Simulation summary

compound, space group, case, theory, volume [Å^3/atom], experiment
Ge₂N₂O, Cmc2₁, -, DFT (PBEsol), 13.8, volume 13.68 Å³/atom (diffraction)
Sn₂SiGeO₈, Imm2, -, r2SCAN meta-GGA, 10.4, -
SnGeSb₄Te₈, Cm, -, PET-OMat-S+D3(BJ) (machine-learned potential), 32.4, -
KBr₂Cl, P4/mmm, -, DFT (PBEsol), 38.2, -
VRbF₅, Pmc2₁, -, PBE+U, 17.1, -
β′-RuNb, -, -, DFT (PBEsol), 15.4, volume 15.21 Å³/atom (diffraction)
SnCdCu₂O₄, P-3m1, -0.5% (10-10) biaxial strain, MACE-MPA-0 (machine-learned potential), 14.9, -
Cs2FCl, R-3m, -, vdW-DF-cx, 32.9, -